TaMoPt2 [Pmm2]
functional: r2SCAN
V/N: 15.6 Å3/atom

ZrIrP [P-62m]
functional: r2SCAN
V/N: 15.5 Å3/atom

Ba2RhIr3Sn4 [P-4m2]
functional: r2SCAN
V/N: 23.3 Å3/atom

SmMgPd [P-62m]
functional: r2SCAN
V/N: 22.3 Å3/atom

Rh5Ga4Ge [P4/mmm]
functional: r2SCAN
V/N: 13.7 Å3/atom

WNi4Cu [C2/m]
functional: r2SCAN
V/N: 11.4 Å3/atom

PrFeSb3 [Pbcm]
functional: r2SCAN
V/N: 25.2 Å3/atom
measured: volume 23.92 Å³/atom (298 K, diffraction)

ScNbNi6 [Pmm2]
functional: r2SCAN
V/N: 12.3 Å3/atom

Co2NiGe [I4/mmm]
functional: r2SCAN
V/N: 11.3 Å3/atom

TlRe3Se4Cl2 [P-1]
functional: r2SCAN+rVV10
V/N: 23.6 Å3/atom

RuPtP [F-43m]
functional: r2SCAN
V/N: 14.4 Å3/atom

BaBi2 [Cmcm]
functional: r2SCAN+rVV10
V/N: 36.7 Å3/atom

AuInSi2Te6 [C2/c]
functional: r2SCAN+rVV10
V/N: 32.3 Å3/atom

KTlCl4 [I4_1/a]
functional: r2SCAN+rVV10
V/N: 29.5 Å3/atom
measured: volume 30.33 Å³/atom (diffraction)

Ba3La3ScSe8 [R-3m]
functional: r2SCAN+rVV10
V/N: 32.3 Å3/atom

La6InTe5 [C2/m]
functional: r2SCAN+rVV10
V/N: 34.2 Å3/atom

Cs2OsF6 [P-3m1]
functional: r2SCAN
V/N: 18.8 Å3/atom

C14H14MnN4O4 [Iba2]
functional: r2SCAN+rVV10
V/N: 9.3 Å3/atom

Rh6SiB2 [Immm]
functional: r2SCAN
V/N: 11.8 Å3/atom

ordered Fe3Ga0.5Al0.5 [P4/mmm]
functional: r2SCAN
V/N: 12.1 Å3/atom

YFeRu [Imma]
functional: r2SCAN
V/N: 17.3 Å3/atom

Tl2PbNiO6 [C2]
functional: r2SCAN+U
V/N: 12.9 Å3/atom

RbAgCoCl6 [C2]
functional: r2SCAN+U+rVV10
V/N: 28.3 Å3/atom

Ti3Fe2Rh [P4/mmm]
functional: r2SCAN
V/N: 13.7 Å3/atom